At the r²SCAN level, tetragonal Ir<sub>4</sub>HfCa<sub>2</sub>Ge<sub>3</sub> in P-4m2, tetragonal shows a volume of 19 Å³/atom.

At the r²SCAN level, rhombohedral LaY<sub>3</sub>B<sub>4</sub>O<sub>12</sub> in R32, rhombohedral shows a volume of 13 Å³/atom.

At the r²SCAN level, orthorhombic NiCu<sub>2</sub>S<sub>3</sub> in Imm2, orthorhombic shows a volume of 17 Å³/atom.

At the r²SCAN level, Mg8Cu2Ag in C2/m shows a volume of 19 Å³/atom.

At the r²SCAN level, orthorhombic IrMnSi in Pnma, orthorhombic shows a volume of 14 Å³/atom.

At the r²SCAN level, tetragonal CrPd<sub>2</sub>Se<sub>4</sub> in P4<sub>1</sub>22, tetragonal shows a volume of 21 Å³/atom.

At the r²SCAN level, orthorhombic Sc<sub>4</sub>NSe<sub>3</sub> in Cmmm, orthorhombic shows a volume of 18 Å³/atom.

According to r2SCAN+rVV10, cubic PdK<sub>2</sub>Br<sub>6</sub> in Fm-3m, cubic has a volume of 29 Å³/atom.

At the r²SCAN level, rhombohedral Au<sub>4</sub>MgCa<sub>2</sub>Sr in R-3m, rhombohedral shows a volume of 24 Å³/atom.

At the r2SCAN+rVV10 level, monoclinic PaLiI<sub>6</sub> in C2, monoclinic shows a volume of 40 Å³/atom.

According to r2SCAN+rVV10, trigonal CrSeCl in P3m1, trigonal has a volume of 21 Å³/atom.

According to r²SCAN, orthorhombic PtPd<sub>2</sub>Fe<sub>2</sub> in Immm, orthorhombic has a volume of 14 Å³/atom.

At the r²SCAN level, Pt2NbAl in P63/mmc shows a volume of 16 Å³/atom.

According to r²SCAN, tetragonal Sn<sub>4</sub>Zn<sub>3</sub>ScBa<sub>2</sub> in P-4m2, tetragonal has a volume of 27 Å³/atom.

According to r²SCAN, hexagonal Sr<sub>2</sub>Ge in P6<sub>3</sub>/mmc, hexagonal has a volume of 32 Å³/atom. Measurements on Sr2Ge (Pnma) find a volume of 33.67 Å³/atom (diffraction).

At the r2SCAN+rVV10 level, cubic PtLaSb in F-43m, cubic shows a volume of 26 Å³/atom.

According to r²SCAN, orthorhombic RhRuCoV in Pmmm, orthorhombic has a volume of 13 Å³/atom.

At the r²SCAN level, Ga4Se3 in Pnnm shows a volume of 23 Å³/atom.

At the r²SCAN level, rhombohedral SnCr<sub>3</sub>S<sub>8</sub> in R-3m, rhombohedral shows a volume of 20 Å³/atom.

According to r2SCAN+rVV10, triclinic C<sub>24</sub>H<sub>26</sub>N<sub>4</sub>Ni<sub>2</sub>O<sub>16</sub> in P-1, triclinic has a volume of 9 Å³/atom.

According to r2SCAN+rVV10, monoclinic InAgK<sub>2</sub>Cl<sub>6</sub> in P2<sub>1</sub>/c, monoclinic has a volume of 26 Å³/atom.

According to r²SCAN, tetragonal Ga<sub>3</sub>V<sub>2</sub> in P4/m, tetragonal has a volume of 14 Å³/atom.

At the r²SCAN level, monoclinic MgY<sub>2</sub>F<sub>8</sub> in C2/m, monoclinic shows a volume of 13 Å³/atom.

At the r²SCAN level, monoclinic Zn<sub>2</sub>HgTeO<sub>6</sub> in C2/c, monoclinic shows a volume of 14 Å³/atom.

At the r²SCAN level, tetragonal BiTi<sub>8</sub> in I4/mmm, tetragonal shows a volume of 18 Å³/atom.

According to r²SCAN, Na3PuO4(OH)2 in Fdd2 has a volume of 13 Å³/atom.

At the r²SCAN level, Na5AmNbP4 in Cc shows a volume of 24 Å³/atom.

According to r²SCAN, Ba2BiPtO6 in Fm-3m has a volume of 15 Å³/atom.

According to r2SCAN+U, double perovskite MnCoNd<sub>2</sub>O<sub>6</sub> has a volume of 12 Å³/atom.

At the r2SCAN+U+rVV10 level, Tl3FeCl6 in Cmc21 shows a volume of 32 Å³/atom.

According to r²SCAN, rhombohedral TaSr<sub>3</sub>NaS<sub>6</sub> in R-3c, rhombohedral has a volume of 24 Å³/atom.

According to r²SCAN, tetragonal Zn<sub>2</sub>ZrSc in P4/mmm, tetragonal has a volume of 18 Å³/atom.